IrPt in #12 by MACE-MPA-0 (machine-learned potential) → volume 14.9 Å³/atom
orthorhombic ZnSb in Pbca by DFT (LDA) → volume 23.3 Å³/atom; vs lab value: volume 24.41 Å³/atom (diffraction)
YSc$_{3}$AlN$_{5}$ in #8 by DFT-PBEsol → volume 11.3 Å³/atom
Fe$_{4}$Co in #139 by MACE-MPA-0 (machine-learned potential) → volume 11.8 Å³/atom
AgInNI in C2 by PBE+D3(BJ) → volume 24.6 Å³/atom
2H-NbS$_{2}$ by PBE+D3(BJ) → volume 18.7 Å³/atom
MoGeSi in #11 by PET-OMat-S (machine-learned potential) → volume 15.2 Å³/atom
Y$_{3}$InGa$_{3}$AlN$_{8}$ in #6 by DFT (LDA) → volume 13.8 Å³/atom
B$_{2}$PN in #8 by DFT-PBE → volume 8.7 Å³/atom
BaSrMoO$_{4}$ in #107 by DFT-PBEsol → volume 14.9 Å³/atom
CrSnO$_{4}$ in #65 by DFT-PBEsol → volume 10.8 Å³/atom
rock-salt LaN in Fm-3m by DFT-PBE → volume 18.7 Å³/atom; vs lab value: volume 18.50 Å³/atom (diffraction)
W$_{3}$Mo$_{2}$Si$_{10}$ in #69 by WC → volume 13.5 Å³/atom
Ca$_{4}$As$_{2}$Se in #187 by DFT-PBEsol → volume 30.2 Å³/atom
WO3 in P4/nmm by DFT-PBE → volume 14.3 Å³/atom; vs lab value: volume 13.83 Å³/atom (diffraction)
WMoN in #119 by SevenNet-l3i5 (machine-learned potential) → volume 12.2 Å³/atom
Zn2HfZrO6 in R3 by SevenNet-l3i5 (machine-learned potential) → volume 12.0 Å³/atom
pyrite-type RuS$_{2}$ by DFT-PBEsol → volume 14.5 Å³/atom; vs lab value: volume 14.72 Å³/atom (diffraction)
GaAl2As3 in Imm2 by MACE-MPA-0 (machine-learned potential) → volume 23.5 Å³/atom
TiPdSi in F-43m by PET-OMat-S (machine-learned potential) → volume 16.9 Å³/atom
MgZnS2 in Pmc21 by DFT-PBE → volume 21.6 Å³/atom
TiTaC2 in R-3m by DFT-PBEsol → volume 10.5 Å³/atom
TaNbMoP$_{3}$ in #38 by DFT (r2SCAN) → volume 15.4 Å³/atom
Bi2Sb2SeSTe4 in Cm by PBE+D3 → volume 31.8 Å³/atom